Computed values

Ga₃NPSb in P3m1, +2.25% [0001]/[11-20] shear strain by DFT (PBEsol) (remark: without LO-TO splitting) => highest Γ-point phonon frequency 558 cm⁻¹
NiCN2 in R-3m by PBEsol0 => V/N 9.7 A^3/atom; vs measured: NiCN2 (P63/mmc): volume = 9.98 Å³/atom (293 K, diffraction)